Simulation summary

[DFT-r2SCAN] L10 TiGa: average volume per atom = 15 Å^3/atom
[PET-OMat-S (machine-learned potential)] TiMoC (space group P3m1, trigonal): average volume per atom = 13 Å^3/atom
[DFT-PBEsol] rock-salt calcium monotelluride, biaxial ε∥ = -1%, (111) plane: average volume per atom = 31 Å^3/atom [lab value: unstrained CaTe (Fm-3m): volume 31.93 Å³/atom (diffraction)]
[PET-OMat-S+D3(BJ) (machine-learned potential)] zinc monoxide (space group F-43m, cubic): average volume per atom = 12 Å^3/atom [lab value: ZnO (P63mc): volume 11.90 Å³/atom (293 K, diffraction)]
[BLYP] Cd2ZnGe (space group F-43m): average volume per atom = 22 Å^3/atom
[MACE-MPA-0 (machine-learned potential)] NaNSiO (space group R3m, rhombohedral): average volume per atom = 18 Å^3/atom
[DFT-PBEsol] α-lithium metagallate (space group R-3m, rhombohedral): average volume per atom = 9 Å^3/atom [lab value: LiGaO2 (Pna21): volume 10.75 Å³/atom (diffraction)]
[PW91] face-centered cubic iridium: average volume per atom = 14 Å^3/atom [lab value: volume 14.15 Å³/atom (diffraction)]
[DFT-PBE] cubic sodium monosulfide: average volume per atom = 24 Å^3/atom [lab value: volume 23.39 Å³/atom (diffraction)]
[DFT-PBE] B2 VRu (space group Pm-3m): average volume per atom = 14 Å^3/atom [lab value: volume 13.37 Å³/atom (diffraction)]
[DFT-PBE] rock-salt MgS (space group Fm-3m): average volume per atom = 18 Å^3/atom [lab value: volume 17.61 Å³/atom (diffraction)]
[MACE-MPA-0 (machine-learned potential)] TaNbSi (space group P3m1, trigonal): average volume per atom = 17 Å^3/atom
[vdW-DF-C09] antifluorite dipotassium selenide: average volume per atom = 36 Å^3/atom [lab value: volume 37.69 Å³/atom (diffraction)]
[PET-OMAD-S (machine-learned potential)] CdIn2 (space group Fm-3m, cubic): average volume per atom = 27 Å^3/atom
[PET-OMAD-S (machine-learned potential)] fluorite-type PtSn2 (space group Fm-3m): average volume per atom = 22 Å^3/atom [lab value: volume 22.25 Å³/atom (diffraction)]
[PBE+D3] α-gallium mononitride: average volume per atom = 12 Å^3/atom [lab value: volume 11.52 Å³/atom (diffraction)]
[DFT-r2SCAN] CaGaSiH (space group P3m1): average volume per atom = 17 Å^3/atom [lab value: volume 17.26 Å³/atom (diffraction)]
[PET-OMAD-S (machine-learned potential)] Cu2TlS2 (space group I4/mmm): average volume per atom = 18 Å^3/atom [lab value: volume 19.09 Å³/atom (diffraction)]
[PET-OMat-S (machine-learned potential)] cooperite (platinous sulfide), -1.5% [001] uniaxial strain: average volume per atom = 19 Å^3/atom [lab value: unstrained PtS (P42/mmc): volume 18.36 Å³/atom (diffraction)]
[DFT-r2SCAN] Y2Si (space group R-3m, rhombohedral): average volume per atom = 30 Å^3/atom
[SevenNet-l3i5 (machine-learned potential)] WNb2CN2 (space group P-6m2): average volume per atom = 11 Å^3/atom
[PBE+D3] rock-salt lanthanum monosulphide (space group Fm-3m, cubic): average volume per atom = 25 Å^3/atom [lab value: volume 24.24 Å³/atom (diffraction)]
[DFT-PBEsol] titanium (space group P6/mmm, hexagonal): average volume per atom = 16 Å^3/atom [lab value: Ti (P63/mmc): volume 17.66 Å³/atom (diffraction)]
[DFT-PBE] hexagonal close-packed yttrium: average volume per atom = 33 Å^3/atom [lab value: volume 33.01 Å³/atom (diffraction)]